{"compound": "lutetium telluride Lu8Te", "space_group": "P-62m", "system": "under uniaxial strain of -2% in the [11-20] direction", "method": "DFT (PBE)", "volume [Å³/atom]": 28.4, "expt.": "unstrained Lu8Te (P-62m): volume 28.74 Å³/atom (diffraction)"}
{"compound": "WC-type VN", "space_group": "P-6m2", "method": "DFT (PBE)", "volume [Å³/atom]": 8.6, "expt.": "VN (Fm-3m): volume 8.77 Å³/atom (diffraction)"}
{"compound": "Mn-Fe-Sn compound Mn5FeSn2", "space_group": "Amm2", "system": "under uniaxial strain of -1% in the [010] direction", "method": "PET-OMat-S (machine-learned potential)", "volume [Å³/atom]": 13.0}
{"compound": "scandium bismuth gallium oxide ScBi2GaO6", "space_group": "R-3", "system": "biaxial ε_∥ = -2%, (0001) plane", "method": "DFT (PBEsol)", "volume [Å³/atom]": 12.2}